Task: estimate the PBEsol result for tetragonal CoMo2Ti3 in P4/mmm.
Answer: magnetic moment 0.04 μB per atom

Q: What does SCAN+rVV10 give for LiGeNO in R3m (remark: doubtful: the cell isn't fully relaxed)?
A: The computed band gap is 2.86 eV.

Q: What does rVV10 give for rhombohedral ZnPS3 in R-3?
A: The formation energy is -0.52 eV per atom.

Q: What does MACE-MPA-0 (machine-learned potential) give for cubic SnAu4Mg in F-43m?
A: The shear modulus (Hill average) is 8.35 GPa, the Young's modulus (Hill average) is 24.25 GPa, the elastic constant C11 is 88.80 GPa, the elastic constant C12 is 82.10 GPa, the elastic constant C44 is 15.13 GPa and the Poisson's ratio (Hill average) is 0.452.

Experimentally, unstrained LaGaO3 (Pnma) has a band gap of 4.4 eV.
Q: What does HSE06 give for rhombohedral LaGaO3 in R-3c (-3% uniaxial strain along [0001])?
A: The computed smallest direct gap is 5.561 eV.

Q: What does PBEsol+D3 give for monoclinic Ga2In2AsSbP2 in Pm (under an applied pressure of 0.5 GPa)?
A: The computed band gap is 0.00 eV.

Q: What does SevenNet-l3i5 (machine-learned potential) give for tetragonal CdPt3 in P4/mmm?
A: The formation energy is -0.14 eV per atom.

Task: estimate the PET-OMat-S (machine-learned potential) result for tetragonal CuAgCoTi in P4mm (under an applied pressure of 2 GPa).
Answer: volume 14.0 Å³ per atom

Task: estimate the LDA result for ZnAlGaSe4 in I-4.
Answer: bulk modulus 47 GPa

Task: estimate the HSE06 result for Zr4BN3 in Pm-3m.
Answer: lowest optical phonon at the zone centre (negative if imaginary) 208.5 cm⁻¹

Task: estimate the r2SCAN result for tetragonal Be2PAt in I-42d.
Answer: density 5.132 g/cm³, mean distance to the nearest neighbour 2.276 Å, lattice constant a 5.567 Å, lattice constant c 10.82 Å and mean distance from the Be site to its 2 nearest neighbours 2.125 Å

Task: estimate the r2SCAN result for orthorhombic FeMnNb4Ta4 in Cmmm (+1.6% strain applied along the [010] axis).
Answer: density of states within about 0.2 eV of the Fermi level 0.679 states/eV per atom and uniaxial stress, positive in tension 3.649 GPa